| Crystal | Symmetry | System | Theory | Remark | Result | measured |
|---|---|---|---|---|---|---|
| Ca₆SbP₅ | P31m, trigonal | - | PET-OMat-S (machine-learned potential) | - | modulus of rigidity (Hill average) 25.75 GPa; Young's modulus (Voigt–Reuss–Hill average) 65.63 GPa; highest phonon frequency at q = 0 for the cell used in the calculation 360.2 cm-1; mixing energy relative to CaP and CaSb in the P6̄2m structure 36.91 meV atom⁻¹; polycrystalline Poisson's ratio ν (Hill average) 0.275; polycrystalline longitudinal elastic wave velocity vl 5.460 km/s | - |
| Ba₄Ga₃Ge | Pmm2, orthorhombic | neutral vacancy on the barium sublattice (V(Ba)) (next to 8 Ba, 3 Ga and 4 Ge), 32-atom cell, from the pure elements | DFT (r2SCAN) | - | E_form 2.06 eV | - |
| Rb₂PdH₄ | P4₂/mnm, tetragonal | (1 0 0) face, 14.5 Å film | DFT-PBEsol | - | electron affinity (EA) 1.57 eV | - |
| MnCo₃Al₂ | P4/mmm, tetragonal | (1 0 1) face, 5.4 Å film | PBEsol+DMFT | - | calculated energy band gap 0.00 eV | - |
| RhCo₄ | P6̄m2, hexagonal | - | PET-OMat-S (machine-learned potential) | - | bulk modulus K 174 GPa | - |
| Mg2RuH6 | Fm-3m | neutral Ru vacancy, 72-atom cell | DFT-PBEsol | - | calculated maximum gap around the Fermi energy 0.939 eV; calculated E_LUMO − E_HOMO 0.160 eV | - |
| ScGe₂TaO₈ | I4̄m2, tetragonal | neutral hydrogen interstitial (Hᵢ), 24-atom cell | DFT (LDA) | - | total spin moment per cell 0.972 Bohr magnetons | - |
| Ta₄Ir | I4/m, tetragonal | (1 1 0) face, 10.1 Å film | DFT (r2SCAN) | - | calculated energy band gap 0.00 eV | - |
| Cu2SiSSe2 | Cmc21 | (100) surface, 5.7 Å film | DFT-PBEsol | - | ionisation energy 5.01 eV | - |
| LaPtAlSi₂ | I4mm, tetragonal | (1 0 0) face, 8.7 Å film | BEEF-vdW | - | D(E) averaged from about 0.2 eV below to about 0.2 eV above EF 0.425 states/eV per atom | - |
| CdInPSe | R3m | (11-20) surface, 10.5 Å film | DFT (LDA) | - | calculated minimum vertical band gap 1.018 eV | - |
| Cu3InO6 | C2/m | Hg substituting for Cu (4-fold site), 1 in 9 | DFT (r2SCAN) | doubtful: two programs disagree under PBEsol | total spin moment per cell 10.99 Bohr magnetons; maximum local spin moment 0.944 Bohr magnetons | - |
| Cu2I3 | Cc | (010) surface, 18.4 Å film | r2SCAN+SOC | - | work function 5.81 eV | - |
| CsCl-type CsAu | Pm3̄m, cubic | - | PET-OMAD-S+D3(BJ) (machine-learned potential) | - | volume 32.5 Å3/atom | volume = 38.71 Å³/atom (diffraction) |
| Ag₂CdSnTe₃Se | Cm, monoclinic | - | DFT (LDA) | - | formation enthalpy -0.16 eV per atom | - |
| Rb₂Mn₃Se₄ | Ibam, orthorhombic | neutral antisite manganese on the rubidium sublattice (Mn(Rb)), 36-atom cell | DFT (r2SCAN) | not the ground state | average outward breathing displacement of the defect's nearest neighbours -0.056 Å; max. displacement of host atoms 0.580 Å | - |
| In₃Ga₂Al₃P₈ | Cm, monoclinic | mercury-on-gallium substitution (Hg(Ga)) (site 1 of 2), 1 in 4 | hybrid DFT (HSE06) | doubtful: a missing or small moment may come from starting with too little spin, or none | calculated maximum gap around the Fermi energy 1.694 eV; calculated E_LUMO − E_HOMO 0.000 eV; total spin moment per cell 0.000 Bohr magnetons; maximum local spin moment 0.000 Bohr magnetons | - |
| WCrB | Immm, orthorhombic | (1 0 0) face, 4.6 Å film | DFT (r2SCAN) | - | E_surf 4.21 J/m² | - |
| Ta₁₀Nb | C2/m, monoclinic | - | DFT-PBEsol | - | volume 17.7 Å3/atom | - |
| Pt₅NiAs | Pmmm, orthorhombic | lead-on-arsenic substitution (Pb(As)), 1 in 4 | hybrid DFT (HSE06) | doubtful: the run may have ended in a false, metastable or unconverged electronic or spin state | D(E) averaged from about 0.4 eV below to about 0.4 eV above EF 0.365 states/eV per atom; maximum local spin moment 1.598 Bohr magnetons | - |
| YNiIn | P31m, trigonal | titanium-on-yttrium substitution (Ti(Y)), 1 in 9 | DFT (r2SCAN) | - | a 7.433 Å; lattice constant c 3.681 Å; average distance from the impurity site to the 11 nearest atoms 2.944 Å; relative change in mean atomic volume -2.327 % | - |
| SrSn₂Te₃ | Pmc2₁, orthorhombic | (1 1 0) face, 12.1 Å film | DFT-PBEsol | - | electron affinity (EA) 3.51 eV | - |
| LaCo | P6₃/mmc, hexagonal | neutral antisite cobalt on the lanthanum sublattice (Co(La)), 32-atom cell | DFT-PBEsol | - | max. displacement of host atoms 1.486 Å | - |
| Bi5SbSe2Te7 | P1 | neutral Bi-on-Te antisite (site 6 of 7), 30-atom cell | HSE06+D3(BJ) | - | calculated maximum gap around the Fermi energy 0.460 eV; calculated E_LUMO − E_HOMO 0.000 eV | - |